First-principles data

crystal, symmetry, system, method, calculated band gap Eg [eV], expt.
BaBiO2Cl(100) surface, #63, 5.8 Å thick, HSE06, 3.72, "bulk BaBiO2Cl (Cmcm): band gap = 3.71 eV (powder, UV-vis diffuse reflectance)"